Task: estimate the PBE result for C14 HfMn2.
Answer: unit-cell edge length a 4.894 angstrom and c-axis length 8.153 angstrom
Experimentally, HfMn2 (P63/mmc) has a = 4.995, c = 8.213 Å (diffraction).

Q: What does DD-r2SCANH with spin-orbit coupling give for Sr2PbO4-type Cd2SnO4 (r²SCAN-relaxed geometry)?
A: The calculated minimum direct band gap is 2.85 eV.

Q: What does TASK give for wurtzite GaN (P63mc, #186) (r²SCAN-relaxed geometry)?
A: The calculated minimum direct band gap is 2.99 eV.
In the lab, it shows a band gap of 3.36 eV (hexagonal, 300 K).

Task: estimate the r2SCANh result for rhombohedral LaAlO3 (R-3c, #167).
Answer: calculated minimum direct band gap 5.26 eV
Measurements on LaAlO3 (R-3c) find a band gap of 5.6 eV (single crystal, optical measurement).

Q: What does revPBE+D3 give for RbSn2Br5 (I4/mcm, #140)?
A: The unit-cell edge length a is 8.327 angstrom and the c-axis length is 14.717 angstrom.
When it is measured, a = 8.433, c = 14.735 Å (tetragonal, (NH4)Pb2Br5 type, 295 K, neutron powder diffraction).

Task: estimate the PBE result for PbTaSe2 (P-6m2, #187).
Answer: P-wave velocity 3.13 km/s, transverse sound velocity 1.58 km/s and θ_D 166 K
Experimentally, it has a Debye temperature of 161 K (from the low-temperature heat capacity, on a single crystal).

Task: estimate the an optimally tuned hybrid with spin-orbit coupling result for CsPbI2Br (Pnma, #62) (at the r2SCAN+rVV10 geometry).
Answer: calculated minimum direct band gap 2.03 eV

Q: What does PBE give for K3SmAs2S8 (C2/c, #15)?
A: The E_f is -0.9 eV/atom.

Task: estimate the vdW-DF-cx result for rock-salt MgS (Fm-3m).
Answer: bulk modulus B 76 GPa
In the lab, it shows a bulk modulus of 78.9 GPa (powder, high-pressure equation of state).

Task: estimate the revPBE result for jamesonite Pb4FeSb6S14 (remark: it relaxed far from the starting structure).
Answer: spin contribution to the Fe magnetic moment 3.28 Bohr magnetons

Q: What does DD-RSH-CAM with spin-orbit coupling give for CsVO3 (Pbcm, #57) (r²SCAN-relaxed geometry)?
A: The calculated minimum direct band gap is 7.11 eV.

Task: estimate the r2SCAN+D4 result for BaGd2ZnO5 (Pnma, #62) (remark: in its own antiferromagnetic order).
Answer: net magnetic moment μ 0.0 μ_B/atom

Task: estimate the r2SCAN result for FeOCl (Pmmn, #59).
Answer: C33 16.7 GPa, C44 6.1 GPa and C66 54.2 GPa

Task: estimate the r2SCAN+D3 result for Be (P63/mmc, #194) (remark: the same as without the splitting, since it has no polar mode).
Answer: top Γ-point phonon frequency ν_max with the long-range dipole-dipole (LO-TO) correction 736 1/cm

Q: What does r2SCAN give for YGa2 (P6/mmm, #191)?
A: The unit-cell edge length a is 4.177 angstrom and the c-axis length is 4.136 angstrom.
As measured, it has a = 4.217, c = 4.111 Å (AlB2 type).

Q: What does OFR2 give for SbSeI (Pnma, #62)?
A: The E_f is -0.3 eV/atom.
When it is measured, the formation enthalpy is -77.31 kJ/mol (powder, 298 K, electromotive force).